Formula; Symmetry; Method; Result; expt.
stannite copper cadmium germanium selenide; I4̄2m, no. 121; r²SCAN; calculated least direct gap 0.16 eV; band gap 1.2 eV (α, stannite type)
zircon-type PbThV₂O₈; I4̄m2, no. 119; HSE06; "calculated least direct gap 3.93 eV; calculated band gap with spin-orbit coupling 3.37 eV"; -
Zr₃SnO₈; P4̄3m, no. 215; HSE06; calculated least direct gap 5.83 eV; -
LiTaO₂; P6₃/mmc, no. 194; HSE06; "calculated least direct gap 2.72 eV; calculated band gap with spin-orbit coupling 2.48 eV; density 9.66 g/cm³; energy above competing phases -30 meV/atom"; -
Mg₂InSbO₆; R3, no. 146; HSE06; "calculated least direct gap 4.17 eV; calculated band gap with spin-orbit coupling 4.07 eV"; -
Rb₄LuBi(IO₃)₁₀; C2, no. 5; r²SCANh; "calculated least direct gap 4.38 eV; calculated band gap with spin-orbit coupling 4.05 eV; density 5.24 g/cm³; energy above competing phases 6 meV/atom"; -
stannite Cu2CdSnS4; I-42m; HSE06; "calculated least direct gap 1.09 eV; calculated band gap with spin-orbit coupling 1.08 eV"; band gap 1.45 eV, band gap 1.39 eV (tetragonal)
Mg₄Ti₅GeO₁₆; Cm, no. 8; r²SCANh; "calculated least direct gap 3.99 eV; calculated band gap with spin-orbit coupling 3.86 eV; density 3.97 g/cm³; energy above competing phases 66 meV/atom"; -
BaC₄O₄ (barium squarate); I4/mcm, no. 140; HSE06; "calculated least direct gap 4.26 eV; calculated band gap with spin-orbit coupling 4.15 eV"; -
InVO₄ (indium vanadate); P1̄, no. 2; HSE06; "calculated least direct gap 4.95 eV; density 4.33 g/cm³; energy above competing phases 13 meV/atom"; InVO4 (phase not stated): density 4.61 g/cm³ (crystalline phase)
La₃AlO₆; Cmc2₁, no. 36; HSE06; calculated least direct gap 5.85 eV; -
Zn2HfO4; P4122; HSE06; "calculated least direct gap 4.59 eV; density 7.50 g/cm³; energy above competing phases 74 meV/atom"; -
Mg2GaSbN4; Pc; HSE06; "calculated least direct gap 2.94 eV; density 4.79 g/cm³; energy above competing phases 15 meV/atom"; -
ZrGe2O6; C2/c; HSE06; "calculated least direct gap 5.99 eV; calculated band gap with spin-orbit coupling 5.98 eV"; -
HgGa4P4Se; R3m; HSE06; "calculated least direct gap 1.63 eV; calculated band gap with spin-orbit coupling 1.51 eV"; -
MgBe₂S₃; Cc, no. 9; HSE06; "calculated least direct gap 4.36 eV; density 2.29 g/cm³; energy above competing phases 64 meV/atom"; -